First-principles data

rhombohedral Li7PaO6 [R3, rhombohedral], spin-restricted by r²SCAN => energy of formation -2.5 eV/atom
K3FeF5 [C2/c] by r²SCAN+U => energy of formation -2.8 eV/atom
monoclinic Cd2AsBr2 [P2_1/c, monoclinic] by r²SCAN+rVV10 => energy of formation -0.7 eV/atom
monoclinic Lu2TiRe2Si4 [P2_1/c, monoclinic] by PBE => energy of formation -0.7 eV/atom
cubic Ba2CaReO6 [Fm-3m, cubic] by PBE => energy of formation -2.5 eV/atom
orthorhombic LuNiSi2 [Cmcm, orthorhombic] by PBE => energy of formation -0.8 eV/atom
tetragonal Pt2CoGa [I4/mmm, tetragonal] by r²SCAN => energy of formation -0.4 eV/atom
orthorhombic Sm3Tl5 [Cmmm, orthorhombic] by r²SCAN => energy of formation -0.4 eV/atom
monoclinic CaB4O7 (calcium tetraborate) [C2, monoclinic] by r²SCAN => energy of formation -2.8 eV/atom; vs experiment: CaB4O7 (amorphous): formation enthalpy = -786.2 kcal/mol, or -2.841 eV/atom (298 K, glass)
MnO [F-43m] by r²SCAN => energy of formation -1.9 eV/atom; vs experiment: MnO (manganosite, Fm-3m): formation enthalpy = -92 kcal/mol (298 K)
monoclinic MgZnP4 [Pc, monoclinic] by r²SCANh => energy of formation -0.4 eV/atom
rhombohedral BiCdO3 [R3, rhombohedral], spin-restricted by r²SCAN+D4 => energy of formation -1.2 eV/atom
rhombohedral ThHfTa2C4 [R-3m, rhombohedral], spin-restricted by r²SCAN => energy of formation -0.7 eV/atom
As [P-3m1] by r²SCAN+rVV10 => energy of formation 0.1 eV/atom; vs experiment: As (yellow): formation enthalpy = 14.6 kJ/mol (298 K)
rhombohedral NaLaS2 (sodium lanthanum sulfide) [R-3m, rhombohedral] by r²SCAN+rVV10 => energy of formation -2.1 eV/atom
CuCoMnF6 [Pc] by r²SCAN+U => energy of formation -2.4 eV/atom
cubic LiNi2Si [Fm-3m, cubic] by PBE => energy of formation -0.5 eV/atom
trigonal TlRhSnBr6 [P3, trigonal] by vdW-DF-cx => energy of formation -0.6 eV/atom
rhombohedral Ag2ScCrO4 [R-3m, rhombohedral] by r²SCAN+U => energy of formation -2.1 eV/atom
tetragonal LuTiSn [I4/mmm, tetragonal] by r²SCAN => energy of formation -0.6 eV/atom
cubic Dy4Ir7Sn6 [Im-3m, cubic] by r²SCAN => energy of formation -0.8 eV/atom
monoclinic Cu2NiO3 [C2, monoclinic] by r²SCAN => energy of formation -0.9 eV/atom
orthorhombic LuSCl [Pmmn, orthorhombic] by rev-vdW-DF2 => energy of formation -2.3 eV/atom
LiAg3O2 [Ibam] by PBE => energy of formation -0.6 eV/atom
hexagonal Zr6CoHgSe [P-6, hexagonal] by r²SCAN => energy of formation -0.5 eV/atom
As2O3 [Pnn2] by r²SCAN => energy of formation -1.1 eV/atom; vs experiment: As2O3 (P21/c): formation enthalpy = -654.7 kJ/mol, or -1.357 eV/atom (298.15 K, critical compilation of thermochemical measurements)
monoclinic Rb3Fe2O3(PO4) [Cm, monoclinic] by PBE => energy of formation -1.8 eV/atom
monoclinic MnPb8O [Cm, monoclinic] by r²SCAN => energy of formation -0.3 eV/atom
monoclinic BaSeO3 (barium selenite) [P2_1/m, monoclinic] by r²SCAN => energy of formation -2.1 eV/atom; vs experiment: formation enthalpy = -1041 kJ/mol
orthorhombic KZrVF7 [Pnna, orthorhombic] by r²SCAN+U => energy of formation -3.6 eV/atom
YCo3OsB4 [Pc] by r²SCAN => energy of formation -0.4 eV/atom
EuVO4 [I41/a] by r²SCAN => energy of formation -3.0 eV/atom